Computed values

r2SCAN gives the (0001) surface of Zr5C4Sb in P63/mmc (another cut) a surface energy γ of 1.49 J m⁻².

r2SCAN+D4 gives the (101) face of tellurium disulfide in P2_12_12_1 a surface energy γ of 0.19 J m⁻².

Measurements on B2O3 (P3121) find a volume of 9.05 Å³/atom (diffraction). r2SCAN gives boric oxide in Cmc2_1 a cell volume per atom of 7.4 Å³/atom.

r2SCAN+rVV10 predicts that BaLiNbTe4 in I-4 has an incompressibility of 22 GPa.

r2SCAN+U predicts that Hf2MgO6Sr in P4_2/nmc (ISPIN = 1) has a mass density of 7.54 g/cm3.

When YFeO3 (Pnma) is measured, the saturation magnetisation is 0.0106 T (orthoferrite (perovskite), 298 K, weak net moment of canted antiferromagnet). HSE06 predicts that orthoferrite YFO has a largest site-resolved magnetic moment of 3.98 μB, a magnetic polarization J of 0.00 T and an E(lowest non-FM order) − E(FM) of -189 meV per magnetic atom.

r2SCAN+rVV10 predicts that LaNbSe5V2 in P2_1 has a largest site-resolved magnetic moment of 2.37 μB, a magnetic polarization J of 0.00 T and an E(lowest non-FM order) − E(FM) of -227 meV per magnetic atom.

r2SCAN gives AlB4NO6 in F-43m a mass density of 3.32 g/cm3, a formation energy with respect to competing phases of 8 meV atom⁻¹ and a crystal binding energy relative to isolated atoms of 6.75 eV atom⁻¹.

As measured, Ge2N2O (Cmc21) has a volume of 13.68 Å³/atom (diffraction). r2SCAN gives Ge2N2O in Pnma a cell volume per atom of 13.3 Å³/atom.

r2SCAN gives ScIn2N3 in Cmc21 a ΔHf of -0.69 eV atom⁻¹.

r2SCAN gives PtTi2O6 in P-31m a calculated min. direct gap of 1.27 eV.

r2SCAN+rVV10 gives IrMoO5 in P2_1/c a ΔHf of -1.58 eV atom⁻¹.

r2SCAN+rVV10 predicts that La2SnSb in Cmcm has a total magnetic moment per atom of 0.00 μ_B/atom.

r2SCAN+U predicts that FeZrO2(O2) in Pc has a calculated min. direct gap of 2.05 eV.

r2SCAN+U gives FeLiO7V2 in Cc an incompressibility of 47 GPa.

r2SCAN predicts that CoNSr in Cmcm has a total magnetic moment per atom of 0.00 μ_B/atom.

r2SCAN predicts that CaNi4Ta2 in I4/mmm (remark: the magnetic order is undecided) has a largest site-resolved magnetic moment of 0.33 μB, a magnetic polarization J of 0.04 T, a magnitude of the spin polarization at the Fermi level of 9 % and an E(lowest non-FM order) − E(FM) of 0.0 meV per magnetic atom.

r2SCAN predicts that NbV2C2Se2 in P-3m1 (remark: the magnetic order is undecided) has a largest site-resolved magnetic moment of 0.36 μB, a magnetic polarization J of 0.09 T, a magnitude of the spin polarization at the Fermi level of 9 % and an E(lowest non-FM order) − E(FM) of 0.0 meV per magnetic atom.

r2SCAN gives AcS2 in P4bm a total magnetic moment per atom of 0.00 μ_B/atom.

Experiment gives Ni0.5Pt0.5 (alloy, Fm-3m) an ordered moment of 0.28 μB (for Ni, magnetic diffuse neutron scattering) and a saturation moment per atom of 0.22 μB (average moment per atom). r2SCAN predicts that NiPt in P6_3/mmc has a largest site-resolved magnetic moment of 0.95 μB, a magnetic polarization J of 0.50 T, a magnitude of the spin polarization at the Fermi level of 78 % and an E(lowest non-FM order) − E(FM) of 23 meV per magnetic atom.

r2SCAN+rVV10 gives CoMgSb2 in P3 a mass density of 5.85 g/cm3, a formation energy with respect to competing phases of 133 meV atom⁻¹, a crystal binding energy relative to isolated atoms of 3.24 eV atom⁻¹ and a density of states at the Fermi level of 0.31 per eV per atom.

r2SCAN predicts that Ba5GeN2 in P21/m has a mass density of 4.60 g/cm3, a formation energy with respect to competing phases of 45 meV atom⁻¹, a crystal binding energy relative to isolated atoms of 3.55 eV atom⁻¹ and a density of states at the Fermi level of 0.22 per eV per atom.

r2SCAN+U predicts that La2O5V in P2_1/c has a total magnetic moment per atom of 0.00 μ_B/atom.

r2SCAN predicts that FeLi2S5Y2 in Cm (remark: the magnetic order is undecided) has a total magnetic moment per atom of 0.00 μ_B/atom.